1. rhombohedral Al2CO (space group #166): DFT (PBEsol) atomic volume 10.0 Å³ per atom
2. HfMoN (space group P4/nmm): DFT (PBEsol) atomic volume 12.9 Å³ per atom
3. Pt6SnPb5 (space group R32), -2.25% biaxial strain in the (0001) plane: HSE06 hybrid DFT atomic volume 21.0 Å³ per atom
4. trigonal ordered Cd0.375Mg0.625S0.75Se0.25 (space group #156): r2SCAN meta-GGA atomic volume 24.5 Å³ per atom
5. cubic FGeNSnSr6 (space group #216): SG4 atomic volume 27.1 Å³ per atom
6. tetragonal SiTiZn2 (space group #123), (001) biaxial strain, ε = -1%: HSEsol atomic volume 13.6 Å³ per atom
7. β-O5V2 (space group #11), +1.2% [100] uniaxial strain: r2SCAN+D3(BJ) atomic volume 11.3 Å³ per atom; vs measured: unstrained O5V2 (Pmmn): volume = 12.91 Å³/atom (diffraction)
8. trigonal AlGa2N3 (space group #156), +1.5% [0001] uniaxial strain: DFT (PBEsol) atomic volume 11.2 Å³ per atom
9. tetragonal Al3NiRhRu (space group #99): SevenNet-l3i5 (machine-learned potential) atomic volume 13.2 Å³ per atom
10. MgSn4Se5 (space group R-3m), -1% biaxial strain in the (0001) plane: DFT (PBEsol) atomic volume 25.1 Å³ per atom
11. KScS2 (space group P-3m1): PET-OMAD-S+D3(BJ) (machine-learned potential) atomic volume 21.5 Å³ per atom; vs measured: KScS2 (R-3m): volume = 22.76 Å³/atom (292 K, diffraction)
12. orthorhombic PdPt2 (space group #69): DFT (PBEsol) atomic volume 14.8 Å³ per atom
13. trigonal Al9CuMo2 (space group #149): r2SCAN+SOC atomic volume 14.9 Å³ per atom
14. tetragonal ordered Rb0.5Na0.5ZnP (space group #99): r2SCAN+D4 atomic volume 22.5 Å³ per atom
15. PbO (space group Imm2), +0.8% biaxial strain in the (001) plane: DFT (PBEsol) atomic volume 19.2 Å³ per atom; vs measured: unstrained PbO (P4/nmm): volume = 19.64 Å³/atom (diffraction)
16. tetragonal CaIr2Ti2 (space group #139): HSE06 hybrid DFT atomic volume 19.3 Å³ per atom
17. rhombohedral N2NaTa (space group #166), pressurized to 5 GPa: DFT (PBEsol) atomic volume 11.4 Å³ per atom
18. tetragonal Cl2K4O (space group #139): DFT-LDA atomic volume 26.6 Å³ per atom
19. trigonal C2CsKPd (space group #156): HSE06 hybrid DFT atomic volume 27.4 Å³ per atom
20. monoclinic AlAsIn2P2 (space group #8), pressurized to 1.5 GPa: r2SCAN meta-GGA atomic volume 24.2 Å³ per atom
21. tetragonal AgCu2SbTe4 (space group #121): HSE06 hybrid DFT atomic volume 29.8 Å³ per atom
22. hexagonal SeTi (space group #194): optB86b-vdW atomic volume 17.0 Å³ per atom; vs measured: volume = 17.06 Å³/atom (diffraction)
23. trigonal Se6SnTiZr (space group #156): HSE06+D3 atomic volume 25.0 Å³ per atom
24. rhombohedral ordered PbHgSe1.5Te0.5 (space group #160): r2SCAN meta-GGA atomic volume 35.8 Å³ per atom